- NbWSi4 (100) surface (Cmmm, No. 65), thickness t = 6.9 Å: r2SCAN average DOS within approximately ±0.2 eV of the Fermi level 0.770 states/eV per atom
- copper(II) selenide (P4/nmm, No. 129), sheet, 3L: PBE average DOS within approximately ±0.2 eV of the Fermi level 0.677 states/eV per atom
- hcp titanium (10-10) surface, thickness t = 20.1 Å: LDA average DOS within approximately ±0.2 eV of the Fermi level 1.331 states/eV per atom
- MnCoP (010) surface (Pnma, No. 62), thickness t = 3.4 Å: PBEsol average DOS within approximately ±0.2 eV of the Fermi level 0.856 states/eV per atom, spin polarization P close to the Fermi level -15.50 %, maximum spin magnetic moment on a single atom 2.966 Bohr magnetons
- Mg3Sc (Pm-3m, No. 221): PBE average DOS within approximately ±0.2 eV of the Fermi level 0.921 states/eV per atom, Fermi-surface average of vF 4.302 10⁵ m/s
- NiFe (11-20) surface (R-3m, No. 166), thickness t = 6.2 Å: PBEsol average DOS within approximately ±0.2 eV of the Fermi level 1.035 states/eV per atom, spin polarization P close to the Fermi level -63.13 %, maximum spin magnetic moment on a single atom 2.949 Bohr magnetons
- MnCoPd2 (110) surface (Pmmm, No. 47), thickness t = 8.9 Å: revPBE average DOS within approximately ±0.2 eV of the Fermi level 0.978 states/eV per atom, spin polarization P close to the Fermi level -65.74 %, maximum spin magnetic moment on a single atom 4.001 Bohr magnetons
- NbWO4 (100) surface (Cmmm, No. 65), thickness t = 7.0 Å: LDA average DOS within approximately ±0.2 eV of the Fermi level 0.766 states/eV per atom
- LuRu2Si2 (100) surface (I4/mmm, No. 139), thickness t = 8.3 Å: PBE average DOS within approximately ±0.2 eV of the Fermi level 0.688 states/eV per atom
- C16 Zr2Ni (I4/mcm): PBE average DOS within approximately ±0.2 eV of the Fermi level 1.089 states/eV per atom
- Hf2ZrC3 (P-3m1, No. 164): PBE average DOS within approximately ±0.2 eV of the Fermi level 0.143 states/eV per atom
- B2 MgDy: LDA (VWN) average DOS within approximately ±0.2 eV of the Fermi level 8.510 states/eV per atom, Fermi-surface average of vF 0.433 10⁵ m/s, spin polarization P close to the Fermi level -85.79 %, maximum spin magnetic moment on a single atom 4.682 Bohr magnetons [measured: ordered moment = 6 μB (powder, for Dy, neutron diffraction)]
- HfNb2 (P-3m1, No. 164): r²SCAN+rVV10 average DOS within approximately ±0.2 eV of the Fermi level 1.425 states/eV per atom
- epsilon-HfH2 (I4/mmm), (100) surface, 8.7 Å film: PBEsol average DOS within approximately ±0.2 eV of the Fermi level 0.375 states/eV per atom
- AuIn2, (111) film, about 11 Å thick, with Al for the outermost In: LDA average DOS within approximately ±0.2 eV of the Fermi level 0.387 states/eV per atom
- TiSiGe (001) surface (P2/c, No. 13), thickness t = 4.2 Å: PBEsol average DOS within approximately ±0.2 eV of the Fermi level 0.510 states/eV per atom
- Sr3CrN3 (0001) surface (P63/m, No. 176), thickness t = 13.1 Å: PBEsol (remark: doubtful) average DOS within approximately ±0.2 eV of the Fermi level 0.226 states/eV per atom
- Ni2InBi (Pmn21), (100) surface, 4.0 Å film: r2SCAN average DOS within approximately ±0.2 eV of the Fermi level 0.729 states/eV per atom
- RuNiGe4 (11-20) surface (R-3m, No. 166), thickness t = 8.1 Å: PBEsol average DOS within approximately ±0.2 eV of the Fermi level 0.540 states/eV per atom
- aluminum diboride (11-20) surface (P6/mmm, No. 191), thickness t = 7.5 Å: rev-vdW-DF2 average DOS within approximately ±0.2 eV of the Fermi level 0.176 states/eV per atom
- HfTaSe4 (P2/m): LDA average DOS within approximately ±0.2 eV of the Fermi level 0.356 states/eV per atom
- beta1-Cu3Al (110) surface (Fm-3m, No. 225), thickness t = 8.3 Å: LDA average DOS within approximately ±0.2 eV of the Fermi level 0.341 states/eV per atom
- NbWMo (Fmm2), (100) surface, 8.0 Å film: PBE average DOS within approximately ±0.2 eV of the Fermi level 1.026 states/eV per atom
- Ta2SSe3 (Pm), sheet, 1 layer: LDA average DOS within approximately ±0.2 eV of the Fermi level 0.739 states/eV per atom
- In2Au3Sb5 (R3m, No. 160): r2SCAN average DOS within approximately ±0.2 eV of the Fermi level 0.559 states/eV per atom
- Hf4TiC5 (C2/m), (100) surface, 18.6 Å film: PBE average DOS within approximately ±0.2 eV of the Fermi level 0.289 states/eV per atom
- Ni2AuSn, (110) film, thickness t ≈ 9 Å: LDA (VWN) average DOS within approximately ±0.2 eV of the Fermi level 0.633 states/eV per atom
- orthorhombic copper germanium selenide (010) surface, thickness t = 17.8 Å: PBE (remark: doubtful) average DOS within approximately ±0.2 eV of the Fermi level 0.155 states/eV per atom
- HfSnS2Se2 (P2/m, No. 10): PBE+D3(BJ) (remark: doubtful) average DOS within approximately ±0.2 eV of the Fermi level 0.140 states/eV per atom
- TaMoS4 (C2/m), sheet, 1 layer: rev-vdW-DF2 average DOS within approximately ±0.2 eV of the Fermi level 0.496 states/eV per atom
- AgCuZn3 (11-20) surface (P3m1, No. 156), thickness t = 8.5 Å: LDA (remark: doubtful) average DOS within approximately ±0.2 eV of the Fermi level 0.347 states/eV per atom
- Ta2NbSi6 (001) surface (C222, No. 21), thickness t = 13.2 Å: r2SCAN average DOS within approximately ±0.2 eV of the Fermi level 0.634 states/eV per atom